Computed values

SevenNet-0 (machine-learned potential) predicts that NaAlSSe [R3m] has a V/N of 20 Å3/atom.

DFT-PBEsol predicts that Ca2B2SiO7 [P-421m] (-1% uniaxial strain along [100]) has a V/N of 10 Å3/atom. In experiments on unstrained Ca2B2SiO7 (P-421m), the volume is 10.19 Å³/atom (diffraction).

MACE-MPA-0 (machine-learned potential) predicts that Ta$_{3}$NbW$_{2}$Cu$_{2}$ [Pmm2] has a V/N of 16 Å3/atom.

SevenNet-0 (machine-learned potential) predicts that YGaCl$_{6}$ [R$\bar{3}$] has a V/N of 26 Å3/atom.

DFT (LDA) predicts that AuCd$_{2}$InSe$_{4}$ [I$\bar{4}$2m] has a V/N of 27 Å3/atom.

DFT (r2SCAN) gives La$_{2}$Ir$_{3}$RhGe$_{4}$ [P$\bar{4}$m2] a V/N of 19 Å3/atom.

r²SCAN+D3(BJ) gives TaWS$_{2}$Te$_{2}$ [P3m1] a V/N of 22 Å3/atom.

DFT (r2SCAN) predicts that IrIn2 [Fddd] (-1.5% uniaxial strain along [100]) has a V/N of 20 Å3/atom.

hybrid DFT (HSE06) gives Y4Hf3 [I4/mmm] (+3% biaxial strain in the (001) plane) a V/N of 29 Å3/atom.

PET-MAD-S 1.6 (machine-learned potential) gives Rh$_{4}$CuZnGa$_{2}$ [P4/mmm] (P4/mmm ordering, 67% unlike pairs) a V/N of 13 Å3/atom.

DFT (r2SCAN) gives Sc$_{3}$Ir$_{4}$Zn [R$\bar{3}$m] a V/N of 16 Å3/atom.

r²SCAN-L gives PdCo$_{3}$GeSi$_{3}$ [R3] a V/N of 12 Å3/atom.